{"formula": "B2 NiAl", "sg": "Pm-3m", "case": "+0.8% biaxial strain in the (111) plane", "xc": "DFT-PBE", "volume [Å³/atom]": 12.3, "expt.": "unstrained NiAl (Pm-3m): volume = 11.96 Å³/atom (diffraction)"}
{"formula": "bismuth ruthenium oxide BiRuO3", "sg": "#161", "xc": "PET-OMat-S (machine-learned potential)", "remark": "without LO-TO splitting", "top optical phonon [cm-1]": 527}
{"formula": "BaBiS2F", "sg": "#129", "xc": "DFT (LDA)", "hole mass (harmonic mean over directions) [m_e]": 0.863}
{"formula": "hcp Zn", "sg": "#194", "xc": "rSCAN", "remark": "doubtful", "mean Fermi velocity [10⁵ m/s]": 15.30}
{"formula": "hafnium selenide HfSe2", "sg": "#122", "xc": "DFT-PBEsol", "remark": "doubtful: it relaxed to a cell whose proportions differ from the given one's by over 8%", "volume [Å³/atom]": 31.0}
{"formula": "iridium nickel silicide IrNi4Si10", "sg": "#71", "xc": "PET-OMat-S (machine-learned potential)", "bulk modulus [GPa]": 158}
{"formula": "rock-salt RbBr", "sg": "Fm-3m", "xc": "GW (G0W0 from PBE)", "calculated band gap [eV]": 6.68, "expt.": "band gap = 7.7 eV (single crystal)"}
{"formula": "BiSbSe3", "sg": "R3m", "xc": "PBE+D3(BJ)", "bulk modulus [GPa]": 41}
{"formula": "nickel cobalt selenide NiCo2Se4", "sg": "#227", "case": "-2% equibiaxial strain in (001)", "xc": "DFT-PBEsol", "density [g/cm³]": 7.282, "mean distance to the nearest neighbour [Å]": 2.263, "shortest distance from Ni to its first shell of neighbours [Å]": 2.239, "longest distance from Ni to its first shell of neighbours [Å]": 2.239, "strain normal to the (001) plane [%]": 1.870}
{"formula": "scandium aluminum nitride ScAlN2", "sg": "#156", "case": "[0001] axis strained uniaxially by -0.75%", "xc": "DFT (r2SCAN)", "energy relative to the unstrained cell [meV/atom]": 0.257, "uniaxial stress, positive in tension [GPa]": -0.879}
{"formula": "Ge3Sb4", "sg": "#176", "xc": "DFT-PBE", "density [g/cm³]": 4.839, "mean distance to the nearest neighbour [Å]": 2.738, "lattice constant a [Å]": 11.23, "lattice constant c [Å]": 4.428, "mean distance from the Sb site to its 3 nearest neighbours [Å]": 2.752}
{"formula": "titanium tin sulfide TiSnS4", "case": "freestanding sheet, ε_biax = +1% in plane", "xc": "DFT-PBE", "electron affinity [eV]": 6.34}
{"formula": "FeZnS3O8", "sg": "#5", "xc": "PBE+U", "energy of formation [eV/atom]": -1.60}
{"formula": "ZrGe2N4", "sg": "#160", "xc": "PET-MAD-S 1.6 (machine-learned potential)", "elastic constant C44 [GPa]": 88.64, "Poisson's ratio (Hill average)": 0.312, "longitudinal speed of sound in a polycrystal [km/s]": 7.133, "transverse speed of sound in a polycrystal [km/s]": 3.730, "elastic Debye temperature [K]": 554.2}
{"formula": "YScN2", "sg": "P4/mmm", "case": "+2% uniaxial strain along [110]", "xc": "DFT (r2SCAN)", "calculated band gap [eV]": 0.41}
{"formula": "RbMgBO3", "sg": "#194", "xc": "PBE0@PBE", "calculated band gap [eV]": 6.86}
{"formula": "NiAu7", "sg": "Fm-3m", "xc": "DFT (LDA)", "remark": "doubtful", "density of states within about 0.2 eV of the Fermi level [states/eV per atom]": 0.386}
{"formula": "ZrTiMo4N6", "sg": "P-3m1", "case": "+1.5% biaxial strain in the (0001) plane", "xc": "PET-OMAD-S (machine-learned potential)", "volume [Å³/atom]": 10.3}
{"formula": "Fe3MnB2", "sg": "Fmm2", "xc": "PET-OMat-S (machine-learned potential)", "lowest optical phonon at the zone centre (negative if imaginary) [cm⁻¹]": 132.5}
{"formula": "intermetallic MnFePtNi", "sg": "#47", "case": "+1.6% equibiaxial strain in (010)", "xc": "WC", "density of states within about 0.2 eV of the Fermi level [states/eV per atom]": 1.104, "mean Fermi velocity [10⁵ m/s]": 2.890, "spin polarisation near the Fermi level [%]": -37.14, "largest spin moment on one atom [μB]": 3.260}
{"formula": "Hf3ZrC3N", "sg": "#47", "xc": "DFT (r2SCAN)", "energy of formation [eV/atom]": -1.42}
{"formula": "β-quartz SiO2", "xc": "PW91", "volume [Å³/atom]": 14.0, "expt.": "volume = 13.23 Å³/atom (diffraction)"}
{"formula": "strontium hafnium zirconium oxide Sr3HfZr2O9", "sg": "#123", "xc": "CHGNet 0.3.0 (machine-learned potential)", "volume [Å³/atom]": 14.6}
{"formula": "titanium niobium nitride TiNbN2", "sg": "#123", "xc": "RPBE", "volume [Å³/atom]": 10.5}
{"formula": "magnesium bismuth tin oxide MgBi2SnO6", "sg": "#146", "xc": "MACE-MPA-0 (machine-learned potential)", "remark": "without LO-TO splitting", "top optical phonon [cm-1]": 582}
{"formula": "4H-ZnS", "sg": "P63mc", "case": "-1.5% biaxial strain in the (0001) plane", "xc": "PBE+D3(BJ)", "lowest optical phonon at the zone centre (negative if imaginary) [cm⁻¹]": 62.47}
{"formula": "titanium iridium silicide TiIrSi4", "sg": "#38", "xc": "DFT (r2SCAN)", "volume [Å³/atom]": 13.9}
{"formula": "L11 NiCu", "sg": "R-3m", "case": "+3% uniaxial strain along [0001]", "xc": "PET-OMat-S (machine-learned potential)", "volume [Å³/atom]": 11.4}
{"formula": "Zn2SSe", "sg": "#160", "xc": "PET-OMat-S (machine-learned potential)", "energy relative to the Pmn21 structure [meV/atom]": 0.36}
{"formula": "copper sulfide CuS", "sg": "#131", "case": "[100] axis strained uniaxially by +1.6%", "xc": "DFT-PBEsol", "remark": "doubtful", "mean transverse strain [%]": -0.293}
{"formula": "SrNi2AuGe", "sg": "P4/nmm", "xc": "DFT-PBE", "net moment [μB/atom]": 0.00}
{"formula": "chromium vanadium carbide Cr2VC2", "sg": "#63", "xc": "DFT-PBE", "calculated gap between filled and empty bands at the mesh's k-points, which can be wider than the band gap (0 if under 0.1 eV) [eV]": 0.00}